We ran BEEF-vdW on the Sr-Ni-Al compound Sr2Ni2Al (Immm) and found that its volume is 23.7 Å³/atom.
When CHN5O3 (Cc) (-1.6% uniaxial strain along [001]) is calculated with r2SCAN+D3(BJ), the volume is 10.9 Å³/atom. Measurements on unstrained CHN5O3 (Cc) find a volume of 11.22 Å³/atom (173 K, diffraction).
We ran rVV10 on C18H16N4O2 (P-1) (at 2 GPa) and found that its volume is 8.0 Å³/atom. In experiments on C18H16N4O2 (P-1) at ambient pressure, the volume is 9.82 Å³/atom (293 K, diffraction).
We ran PET-OMat-S (machine-learned potential) on Pt2Al3 (P63/mmc) and found that its volume is 17.4 Å³/atom.